Computed values

PBE+D3(BJ) predicts that orthorhombic CuAlF4 [Cmmm] (at a pressure of 0.5 GPa) has a calculated band gap of 0.58 eV.

r²SCAN+D3(BJ) predicts that Ba3B2N4 [P212121] has a calculated band gap of 2.89 eV.

GW (G0W0@PBE) predicts that monoclinic hafnium titanate (HfTiO4) [Pc] has a calculated band gap of 4.67 eV. Experiment gives HfTiO4 (orthorhombic, Pbcn) an optical gap of 3.42 eV (nanostructure, nanocrystalline sputtered film, allowed indirect transition, optical transmission).

HSEsol predicts that monoclinic GeSiN2O [P21] ((100)-plane biaxial strain: +1.5%) has a calculated band gap of 4.95 eV.

HSE06 predicts that orthorhombic SnGe2SiO8 [Cmm2] has a calculated band gap of 3.69 eV.

HSE06@PBE gives monoclinic In2Al3As5 [C2] ((001)-plane biaxial strain: +1%) a calculated band gap of 1.34 eV.

GGA-PBEsol predicts that IrAl7 [C2/m] (at 3 GPa) has a calculated band gap of 0.00 eV.

GGA-PBE gives Sr2ZrPbO6 [P4/mmm] (on the lattice of Ba2ZrPbO6) a calculated band gap of 1.19 eV.

PBE0+D4 gives orthorhombic CdZnSeS [Pmm2] ((001)-plane biaxial strain: -1%) a calculated band gap of 2.54 eV. In the lab, Cd0.5Zn0.5S0.5Se0.5 (wurtzite, P63mc) shows a band gap of 2.45 eV (film, 300 K, optical transmission).

PBEsol0 gives tetragonal MgSnO2 [P4mm] (lattice fixed to that of CdSnO2) a calculated band gap of 2.80 eV.

GGA-PBEsol predicts that rhombohedral LaBiAl2O6 [R32] (at a pressure of 7.5 GPa) has a calculated band gap of 2.83 eV.

LDA predicts that SnGe [P3m1] (-2% biaxial strain in the (0001) plane) has a calculated band gap of 0.00 eV.

r²SCAN+rVV10 predicts that YCd3 [Fm-3m] (at 4 GPa) has a calculated band gap of 0.00 eV.

GGA-PBE gives CrVP2 [P-3m1] a calculated band gap of 0.00 eV.

HSE06 gives Pb2ZrTiO6 [P4mm] a calculated band gap of 3.68 eV.

PBE+D2 predicts that MoP [P-6m2] (-1.5% biaxial strain in the (0001) plane) has a calculated band gap of 0.00 eV. In the lab, unstrained MoP (P-6m2) shows a band gap of 0 eV (a metal, no gap).

GGA-PBEsol gives trigonal In5GaP6 [P3m1] (-1.5% uniaxial strain parallel to [0001]) a calculated band gap of 0.48 eV.

HSE06 gives AlBN2 [P-6m2] (at 1 GPa) a calculated band gap of 3.51 eV.

revPBE predicts that cubic Na2YAuBr6 [Fm-3m] (lattice fixed to that of Na2YAuCl6) has a calculated band gap of 1.99 eV.

HSE06@PBE predicts that orthorhombic Al3InP4 [Amm2] (+2.25% uniaxial strain parallel to [100]) has a calculated band gap of 2.25 eV.

GGA-PBE gives Sc2Ge2Te5 [P-3m1] a calculated band gap of 0.64 eV.

optB88-vdW gives W2VN3 [P-6] (on the lattice of Ta2VN3) a calculated band gap of 0.00 eV.

GGA-PBEsol predicts that a two-dimensional structure of WVS2Te2 (in-plane strain: +3%, biaxial) has a calculated band gap of 0.00 eV.

GGA-PBEsol predicts that orthorhombic Ge3Si11 [Imm2] (+1.5% uniaxial strain parallel to [100]) has a calculated band gap of 0.24 eV.

LAK predicts that tetragonal Ti2W2VN5 [I4mm] (lattice fixed to that of Ti2Nb2VN5) has a calculated band gap of 0.00 eV.

HSE06@PBE gives trigonal Ga2AlN3 [P3m1] ((0001)-plane biaxial strain: -1%) a calculated band gap of 3.74 eV. In the lab, Ga2AlN3 (alloy, P63mc) shows a band gap of 4.09 eV (film, photoluminescence peak).

GGA-PBEsol predicts that orthorhombic Ge3Si3N8 [Imm2] ((001) plane strained biaxially by +2%, remaining dimensions unchanged) has a calculated band gap of 1.83 eV.

mBJ gives NaScSe2O6 [Pnma] (+2.25% shear strain between [010] and [100]) a calculated band gap of 4.97 eV. Measurements on unstrained NaScSe2O6 (Pnma) find an optical gap of 5.5 eV (298 K, UV-vis diffuse reflectance).

rSCAN predicts that cubic LaYSc2O6 [Fm-3m] (lattice fixed to that of LaYAl2O6) has a calculated band gap of 2.84 eV.

LDA predicts that monoclinic BiSbS3 [Cm] has a calculated band gap of 0.53 eV.

PBE+D3 gives trigonal Cd4SSe2Te [P3m1] (remark: doubtful: so small a gap may close between the k-points) a calculated band gap of 0.09 eV.

r²SCAN+D3(BJ) predicts that trigonal InGa3Se3S [P3m1] has a calculated band gap of 1.12 eV.